Computed values

Within HSE06, WCo₈ (space group No. 139) is found to have a calculated band gap of 0.00 eV.
Ag₂Co₂TeO₆ (space group No. 12) was studied in HSE06, where its calculated band gap equals 2.10 eV.
Within GW (G0W0 from r2SCAN), Ag₂PdO₂ (space group No. 12) is found to have a calculated band gap of 0.93 eV.
Within r²SCAN, the (100) surface of BaNiO2 (space group Cmcm) (8.4 Å film) (remark: doubtful: the gap is so narrow that the bands may be crossed or inverted) is found to have a calculated band gap of 0.02 eV.
Within HSEsol+SOC, the ordered Si₀.₅Sn₀.₅ (100) surface (space group No. 53) (4.2 Å slab, dangling bonds saturated with H) is found to have a calculated band gap of 2.25 eV.
Within PBEsol, ilmenite-type NaMnCl₃ is found to have a calculated band gap of 2.04 eV.
The (100) surface of AgIn5Sb (space group I4mm) (6.6 Å film) was studied in HSE06, where its calculated band gap equals 0.00 eV.
Within HISS, Y2Fe2CSi2 (space group C2/m) is found to have a calculated band gap of 0.00 eV. When Y2Fe2CSi2 (C2/m) is measured, the band gap is 0 eV (a metal, no gap).
Within PBEsol+DMFT, CoNi₂ (space group No. 15) is found to have a calculated band gap of 0.00 eV.
Within revTPSS, the NaAlSe₂ (110) surface (space group No. 122) (film 7.0 angstroms in thickness) is found to have a calculated band gap of 2.89 eV.
Within PBEsol, the PbSn₅Se₆ (010) surface (space group No. 12) (film 12.7 angstroms in thickness) is found to have a calculated band gap of 0.46 eV.
Within LDA, the (010) surface of ScBi3O6 (space group P21/c) (9.2 Å film) is found to have a calculated band gap of 2.23 eV.
the A15 W (110) surface (film 11.6 angstroms in thickness) was studied in HSE06, where its calculated band gap equals 0.00 eV. Experimentally, bulk W (β, Pm-3n) has a band gap of 0 eV (a metal, no gap).
Within HSE06, the ordered Cd₀.₅Zn₀.₅O (010) surface (space group No. 36) (film 19.0 angstroms in thickness) is found to have a calculated band gap of 1.16 eV.
the Au₂GaTe₃ (010) surface (space group No. 9) (film 6.6 angstroms in thickness) was studied in HSE06, where its calculated band gap equals 0.00 eV.
Within LDA, CrMn₂Al (space group No. 123) (remark: doubtful) is found to have a calculated band gap of 0.00 eV.
the Pb₂CdTe₃ (001) surface (space group No. 71) (film 6.6 angstroms in thickness) was studied in HISS, where its calculated band gap equals 0.32 eV.
Within HSE12, the La₂Ni₂Sn (100) surface (space group No. 127) (film 3.7 angstroms in thickness) is found to have a calculated band gap of 0.00 eV.
the Sc₃Zr (110) surface (space group No. 123) (film 6.8 angstroms in thickness) was studied in vdW-DF2, where its calculated band gap equals 0.00 eV.
Sc4SiTe3 (space group I4/mmm) was studied in GAM, where its calculated band gap equals 0.00 eV.
A slab cut parallel to the (001) plane of Ag₂Cu₃Al (film thickness ~13 Å, plane indexed on the ordered lattice) was studied in HSE06, where its calculated band gap equals 0.00 eV.
the MgIr₂Sn₂ (11-20) surface (space group No. 164) (film 8.9 angstroms in thickness) was studied in HSE06, where its calculated band gap equals 0.00 eV.
Within LDA, BaPdSi₃ (space group No. 107) is found to have a calculated band gap of 0.00 eV.
Within r²SCAN, the SrTiO₃ (11-20) surface (space group No. 148) (film 8.0 angstroms in thickness) is found to have a calculated band gap of 3.91 eV. In the lab, bulk SrTiO3 (perovskite) shows a band gap of 3.2 eV (approximate value).
Within PBE0, Sc₂PSbO₈ (space group No. 65) is found to have a calculated band gap of 3.66 eV.
the CoNi₃Cu₂ (11-20) surface (space group No. 156) (film 4.9 angstroms in thickness) was studied in HISS, where its calculated band gap equals 0.00 eV.
the NbRu₅ (100) surface (space group No. 65) (film 3.8 angstroms in thickness) was studied in optB88-vdW, where its calculated band gap equals 0.00 eV.
Within HSE06, the CaRu₄Ge₆ (100) surface (space group No. 121) (film 9.7 angstroms in thickness) is found to have a calculated band gap of 0.00 eV.
Within HSE06, the HfTi₄N₄ (001) surface (space group No. 87) (film 6.3 angstroms in thickness) is found to have a calculated band gap of 0.00 eV.
Within r2SCAN+D3(BJ), the Ti₅In (010) surface (space group No. 38) (film 8.8 angstroms in thickness) is found to have a calculated band gap of 0.00 eV.
the SrZn₂F₆ (010) surface (space group No. 12) (film 6.0 angstroms in thickness) was studied in N12, where its calculated band gap equals 4.99 eV.
The (010) surface of NbPd2 (space group Immm) (5.9 Å film) was studied in HSE03, where its calculated band gap equals 0.00 eV.